Calculated properties

When cesium orthoborate (space group Cmcm) is calculated with GGA-PBE, the mean atomic volume is 26.6 Å3/atom.

When the potassium iron oxide K13Fe4O17 (space group P-1) is calculated with r²SCAN, the mean atomic volume is 17.5 Å3/atom.

We ran r²SCAN on KScC2O6 (space group R-3) and found that its mean atomic volume is 12.8 Å3/atom.

When CsCoC2O6 (space group R-3) is calculated with r²SCAN, the mean atomic volume is 13.0 Å3/atom.

We ran r²SCAN+rVV10 on the thallium copper cadmium telluride TlCuCdTe2 (space group I-4m2) and found that its mean atomic volume is 27.9 Å3/atom.

When Li2MnIn intermetallic (space group F-43m) is calculated with r²SCAN, the mean atomic volume is 17.5 Å3/atom.

We ran r²SCAN on BaNiC2O6 (space group R-3) and found that its mean atomic volume is 12.2 Å3/atom.

We ran GGA-PBE on samarium oxybromide (space group P4/nmm) and found that its mean atomic volume is 24.1 Å3/atom. In the lab, it shows a volume of 20.50 Å³/atom (diffraction).

When the uranium rhenium carbide URe2C2 (space group P-3m1) is calculated with r²SCAN, the mean atomic volume is 12.6 Å3/atom.

We ran r²SCAN+rVV10 on the thallium indium telluride Tl4InTe3 (space group I4/mcm) and found that its mean atomic volume is 31.2 Å3/atom.

We ran r²SCAN on Sr5Al9 intermetallic (space group R-3m) and found that its mean atomic volume is 25.2 Å3/atom. In the lab, it shows a volume of 25.47 Å³/atom (diffraction).

We ran r²SCAN+rVV10 on the lithium bismuth telluride LiBiTe2 (space group P3m1) and found that its mean atomic volume is 32.0 Å3/atom.